Calculated properties

NbVO₄ (I4̄m2) / HSEsol / largest spin moment on one atom 1.523 μB
NiLi₄F₇ (Pmn2₁) / PBE+U / largest spin moment on one atom 2.360 μB
NiFeY₆ (Pmc2₁) / PBE / largest spin moment on one atom 0.200 μB
PtFe₂Pd₃O₈ (P1̄) / r2SCAN / largest spin moment on one atom 4.000 μB
Cr₃YSr₂O₈ (P4/mmm) / PBE+U / largest spin moment on one atom 2.840 μB
ReMoS₃Se (P3m1), (0001) biaxial strain, ε = +3.6% / PBE+D3(BJ) / largest spin moment on one atom 0.417 μB / energy relative to the unstrained cell 19.57 meV/atom / mean in-plane stress, positive in tension 4.694 GPa
CrInO₃ (Pna2₁), magnetic moments reversed on every other (010) plane / PBE+U / largest spin moment on one atom 2.959 μB [experiment: CrInO3 (Pnma): ordered moment = 2.5 μB (for Cr, 1.5 K, neutron powder diffraction)]
Cd₃CoO₄ (Pm) / PBEsol / largest spin moment on one atom 2.306 μB
rutile VO₂ (P4₂/mnm) / PBEsol (remark: doubtful) / largest spin moment on one atom 0.800 μB
VWTi₂O₈ (Cmmm) / HSE06 (remark: not the ground state) / largest spin moment on one atom 2.028 μB
Ni₁₆Cr₆Ge₇ (I4̄2m) / PBE / largest spin moment on one atom 3.140 μB
ZnCoO₂ (P3m1), P3m1 atomic arrangement with 50% mixed pairs / PBEsol / largest spin moment on one atom 2.442 μB
BiFeSb (P2₁/c) / PBE / largest spin moment on one atom 1.310 μB
FeCdTe₂ (P4̄m2), +3% biaxial strain in (001), no Poisson relaxation / PBEsol / largest spin moment on one atom 3.219 μB
ordered NaMnP₀.₅As₀.₅ (P4mm), magnetic moments reversed on every other (110) plane / r2SCAN / largest spin moment on one atom 3.442 μB
WVO4 (Pna21) / PBE+U / largest spin moment on one atom 1.910 μB
AlFe₂Mn (R3̄m), (112̄0) biaxial strain, ε = -1% / LDA / largest spin moment on one atom 1.928 μB / energy relative to the unstrained cell 3.564 meV/atom / mean in-plane stress, positive in tension -5.454 GPa
Hg₂MnTe₃ (Cm), [010]–[001] shear strain: +3% / optB86b-vdW+U / largest spin moment on one atom 4.415 μB
MnLi₂N₂ (P3̄m1), +1.5% [11̄00] uniaxial strain, lateral dimensions fixed / r2SCAN / largest spin moment on one atom 2.700 μB / energy relative to the unstrained cell 2.031 meV/atom / uniaxial stress, positive in tension 5.168 GPa
GdYbAl2O6 (P-3m1), at 10 GPa / r2SCAN+rVV10 (remark: 4f moments left out) / largest spin moment on one atom 6.737 μB
shandite-type Sn₂Co₃S₂, ferromagnetic order / vdW-DF-cx (remark: doubtful: the smearing may have much effect on the result) / largest spin moment on one atom 0.204 μB [experiment: Sn2Co3S2 (rhombohedral shandite, R-3m): ordered moment = 0.3 μB (for Co, earlier transport measurements as cited)]
MoVTe4 (P-6m2) / r2SCAN+rVV10 / largest spin moment on one atom 1.205 μB
AlMn₃Mg₂S₈ (R3̄m) / PBEsol / largest spin moment on one atom 2.195 μB
CoLi₈O₆ (P6₃cm) / LDA / largest spin moment on one atom 2.815 μB
rutile-type CoF₂, (001) biaxial strain, ε = -0.8% / LDA / largest spin moment on one atom 2.641 μB [experiment: unstrained CoF2 (rutile, P42/mnm): ordered moment = 2.57 μB (powder, for Co, neutron diffraction)]
Mn₃Mo₂VC₄ (Amm2) / PBE / largest spin moment on one atom 2.010 μB
InMnO3 (P63/mmc), -2.4% biaxial strain in the (0001) plane / HSE06 (remark: not the ground state) / largest spin moment on one atom 3.288 μB [experiment: InMnO3 (P63cm): ordered moment = 3.25 μB (for Mn, at 1.5 K, by neutron diffraction, on a powder)]
Na7Cr5O12 (C2/m) / r2SCAN / largest spin moment on one atom 2.920 μB
RuLaCa₂O₆ (R3̄) / LDA / largest spin moment on one atom 1.718 μB
NaMnO2 (P-1) / r2SCAN / largest spin moment on one atom 3.264 μB [experiment: ordered moment = 2.92 μB (for Mn, neutron powder diffraction)]
Ni₂N₂O₇ (C2/m) / PBE+U / largest spin moment on one atom 1.800 μB
TiCo₃Cs₂F₁₂ (C2/m) / r2SCAN / largest spin moment on one atom 2.750 μB